Calculated properties

formula & space group & case & lab value & theory & remark & result \\
\hline
CdCo2P2 & I4/mmm & -0.75% biaxial strain in the (100) plane & - & WC & - & calculated band gap E_g 0.0 eV \\
LiHgBr3 & C2/m, no. 12 & +0.5% biaxial strain in the (001) plane & - & r²SCAN+D3(BJ) & without LO-TO splitting & ω_max(Γ) 280 cm^-1 \\
scheelite-type YVO4 & - & - & YVO4 (I41/amd): thermal conductivity = 7 W/(m K) (single crystal, along a, undoped, approximate literature average), thermal conductivity = 8.9 W/(m K) (in the basal plane, 295 K, quasi-one-dimensional flash method), thermal conductivity = 9.5 W/(m K) (single crystal, along c, undoped, approximate literature average) & DFT (PBEsol) & - & average κ_L at 300 K 6.645 W/mK; phonon thermal conductivity perpendicular to the c-axis at 300 K 7.037 W/mK; κ_L along the c axis at 300 K 5.861 W/mK; average lattice thermal conductivity of the isotopically pure crystal at 300 K 6.647 W/mK \\
Sr2PtAuN & P4/mmm, no. 123 & - & - & SCAN+rVV10 & - & V/N 22 A^3/atom \\